Calculated properties

Task: estimate the HSE06+D3 result for a sheet of Sb2S3 in P21/c (4 layers).
Answer: ionization potential 6.22 eV

Q: What does r2SCAN+rVV10 give for a free-standing 2D crystal of germanium selenide in R$\bar{3}$m (layer count 1) (remark: doubtful)?
A: The ionization potential is 5.98 eV.
When GeSe (orthorhombic (GeS-type, Pnma)) is measured, the ionisation energy is 5.47 eV (photoemission).

Task: estimate the GGA-PBEsol result for a slab model of the (001) surface of AgYS$_2$ (thickness ≈ 12 Å, indices referred to the ordered cell, Se substituted for the outermost S).
Answer: ionization potential 5.59 eV

Q: What does HISS give for the (010) surface of SnGe$_3$ in Imm2 (d$_{slab}$ = 6.8 Å, hydrogen termination) (remark: doubtful: this k-mesh is coarse for a metal)?
A: The ionization potential is 4.87 eV.